{"compound": "Nb3Pd2", "space_group": "I4/mmm, tetragonal", "method": "r²SCAN-L", "density of states within about 0.2 eV of the Fermi energy [states/eV per atom]": 0.765}
{"compound": "SeOF2", "space_group": "P1", "system": "at 2 GPa", "experimental value": "SeOF2 (Pca21) at ambient pressure: volume 16.44 Å³/atom (diffraction)", "method": "HSE06+D3(BJ)", "V/N [Å³/atom]": 15.0}
{"compound": "HfZrTiTe6", "space_group": "P3m1, trigonal", "method": "LDA", "E_f [eV/atom]": -0.82}
{"compound": "TiHg", "space_group": "Pmma, orthorhombic", "method": "optB86b-vdW", "net magnetization [μB/atom]": 0.57}